Cs2YScS4 [P-3m1] by PBEsol -> E$_f$ -1.8 eV per atom
Co3GaAl2 [P4/mmm] by MACE-MPA-0 (machine-learned potential) -> E$_f$ -0.5 eV per atom
K3Ag3Sb2 [R-3m] by rev-vdW-DF2 -> E$_f$ -0.3 eV per atom
LaPtNiZn [R3m, rhombohedral] by PBEsol -> E$_f$ -0.6 eV per atom
Ag$_2$InAlO$_2$Se$_2$ [P1, triclinic] by HSE06 -> E$_f$ -1.0 eV per atom
ordered Mg$_{0.75}$Cd$_{0.25}$Se [R$\bar{3}$m, rhombohedral] by PBEsol -> E$_f$ -1.1 eV per atom
Na$_3$LaO$_3$ [Pm$\bar{3}$m, cubic] by OFR2 -> E$_f$ -2.1 eV per atom
Zr2Al3 [P4/m] by HSE06 -> E$_f$ -0.5 eV per atom [lab value: Zr2Al3 (orthorhombic Zr2Al3 type (oF40), Fdd2): formation enthalpy = -298 kJ/mol (298 K, solution calorimetry in liquid Al)]
WRu$_5$N$_3$ [P3m1, trigonal] by optB88-vdW (remark: doubtful: it includes the strain energy of another functional's geometry) -> E$_f$ 0.3 eV per atom
Cd$_3$HgSb$_4$As$_4$ [R3m, rhombohedral] by r2SCAN -> E$_f$ 0.1 eV per atom
Sc$_2$InAl$_2$N$_5$ [R$\bar{3}$m, rhombohedral] by PET-MAD-S 1.6 (machine-learned potential) -> E$_f$ -1.4 eV per atom
In$_2$GaAlP$_4$ [R3m, rhombohedral] by AM05 -> E$_f$ -0.3 eV per atom
GaBi3Se3Te3 [Pm] by revTPSS (remark: doubtful: it includes the strain energy of another functional's geometry) -> E$_f$ -0.3 eV per atom
Ga$_4$PAsSb$_2$ [Pmm2, orthorhombic] by SevenNet-0+D3(BJ) (machine-learned potential) -> E$_f$ -0.2 eV per atom
BeCd$_2$S$_3$ [Cmc2$_1$, orthorhombic] by PET-OMAD-S+D3(BJ) (machine-learned potential) -> E$_f$ -0.8 eV per atom
K$_2$PbSnBi$_2$ [P3m1, trigonal] by HSE06 -> E$_f$ -0.3 eV per atom
Cd$_3$S$_2$Se [P6$_3$mc, hexagonal] by BEEF-vdW -> E$_f$ -0.7 eV per atom
HfGe [P6$_3$/mmc, hexagonal], starting prototype: NiAs by PBEsol -> E$_f$ -0.5 eV per atom
HfNiC [P$\bar{6}$2m, hexagonal] by SevenNet-l3i5 (machine-learned potential) -> E$_f$ -0.3 eV per atom
beta-Y$_2$NCl$_3$ [C2/m, monoclinic] by PET-OMAD-S (machine-learned potential) -> E$_f$ -2.2 eV per atom
Nb4VN5 [Amm2] by r2SCAN -> E$_f$ -1.3 eV per atom
CaAg$_2$P [Cm, monoclinic] by r2SCAN -> E$_f$ -0.4 eV per atom
Zr$_3$Ti$_3$Ge$_2$P [P$\bar{6}$2m, hexagonal] by PET-OMat-S (machine-learned potential) -> E$_f$ -0.9 eV per atom
AgAuIn2Bi2 [F222] by r2SCAN -> E$_f$ 0.0 eV per atom